DFT results

When Zr3Ti2Sb3 (P63/mcm) is calculated with DFT-PBEsol, the N(E) within ~0.4 eV of EF is 0.915 states/eV per atom. We ran DFT-PBEsol on AlMo2Ti (F-43m, #216) and found that its elastic constant C44 is 92.01 GPa and its Poisson's ratio νH in the Hill approximation is 0.389. When LuAgTe2 (P-3m1) is calculated with DFT (LDA) (remark: doubtful: it includes the strain energy of another functional's geometry), the formation energy is -0.76 eV per atom. We ran DFT (LDA) on the point defect Sn(Ge) in Ni3TiGe2 (P63/mmc, #194) (1 out of 12) and found that its N(E) within ~0.4 eV of EF is 0.714 states/eV per atom. We ran PBEsol+SOC on Ni2PtCo (I-4m2, #119) and found that its N(E) within ~0.2 eV of EF is 1.318 states/eV per atom, its largest on-site spin moment is 1.775 Bohr magnetons and its highest atom-resolved orbital moment mL in absolute value is 0.084 Bohr magnetons. When the neutral point defect Se(Te) in Mo2Se3Te (Pm, #6) (supercell size: 24 atoms, reference: pure elements) is calculated with DFT (LDA) (remark: doubtful: it includes the strain energy of another functional's geometry), the defect formation enthalpy ΔHf is -0.27 eV. We ran DFT-PBEsol on a neutral Sc interstitial in MgScSe2 (P-3m1) (36-atom cell) and found that its N(E) within ~0.4 eV of EF is 0.421 states/eV per atom. We ran MACE-MPA-0 (machine-learned potential) on the neutral point defect Va(Nb) in Co8Nb2TaTi (P-4m2, #115) (supercell size: 24 atoms, reference: pure elements) and found that its defect formation enthalpy ΔHf is 2.81 eV. We ran DFT (r2SCAN) on a (11-20) slab of Al3CuTi4 (R3m, #160) (4.3 Å slab) and found that its surface energy per unit area is 1.68 J/m2. We ran hybrid DFT (HSE06) on a (010) slab of SnBaS3 (Pnma, #62) (7.9 Å slab) and found that its surface energy per unit area is 0.33 J/m2. We ran DFT (r2SCAN) on I substituting for Cl in Tl3ClBr2 (C2/m) (1 in 5) and found that its cell parameter a is 8.141 angstrom, its b-axis length is 14.11 angstrom, its unit-cell parameter c is 4.685 angstrom, its average nearest-neighbor distance at the 6-coordinate dopant site is 3.474 angstrom and its relative change in volume per atom is 1.600 %. When the point defect Li(Ni) in NiIrFeNb (Pmmm, #47) (1 out of 8) is calculated with DFT-PBEsol, the ΔE_sub is 1.16 eV. When a neutral Ti vacancy (next to 1 Al, 1 Nb, 8 Ru and 4 Ti) in Ti3Nb2Ru6Al (Pmm2) (24-atom cell, from the pure elements) is calculated with DFT (r2SCAN), the defect formation enthalpy ΔHf is 3.57 eV. We ran hybrid DFT (HSE06) on Al3U (Pm-3m, #221) (remark: not the ground state; doubtful: it includes the strain energy of another functional's geometry) and found that its formation energy is -0.42 eV per atom. When it is measured, the formation enthalpy is -108.4 kJ/mol (298 K, adiabatic calorimetry). When SnGe3Si10 (R3m, #160) is calculated with GFN1-xTB (tight binding), the N(E) within ~0.4 eV of EF is 0.103 states/eV per atom. When PtPdCaGe2 (I-4m2, #119) is calculated with r2SCAN+rVV10, the N(E) within ~0.4 eV of EF is 0.477 states/eV per atom. We ran DFT-PBEsol on TaScO4 (P21, #4) and found that its volume per atom is 10.8 Å³ per atom. When Au2In3Sb3P2 (C2/m, #12) is calculated with DFT (r2SCAN), the volumetric mass density is 8.324 g/cm^3, the nearest-neighbor distance averaged over all atoms is 2.721 angstrom, the cell parameter a is 13.92 angstrom, the b-axis length is 3.928 angstrom, the unit-cell parameter c is 9.889 angstrom and the cell angle beta (conventional cell) is 120.7 degrees. We ran Stillinger-Weber (force field) on Cd3SSeTe (Cc) and found that its frequency of the lowest Γ-point optical mode (negative values denote imaginary frequencies) is 66.53 1/cm. When Sn6Ru4Ca (I-42m, #121) is calculated with PET-OMAD-S (machine-learned potential) (remark: without LO-TO splitting), the ω_max(Γ) is 272 1/cm. When the point defect Zn(Al) in Al2Mo5Ti (R-3m, #166) (1 out of 8) is calculated with DFT (r2SCAN), the ΔE_sub is 1.03 eV. When a (0001) slab of Cu6Co (R-3m, #166) (14.4 Å slab) is calculated with DFT (r2SCAN), the electron work function is 4.89 eV. We ran DFT (r2SCAN) on a (100) slab of Al2BaS4 (I422, #97) (15.3 Å slab) and found that its VBM depth below vacuum is 6.43 eV. When the (001) surface of Zr5S2 (C2/c) (9.6 Å film) is calculated with r2SCAN+SOC, the N(E) within ~0.2 eV of EF is 0.873 states/eV per atom.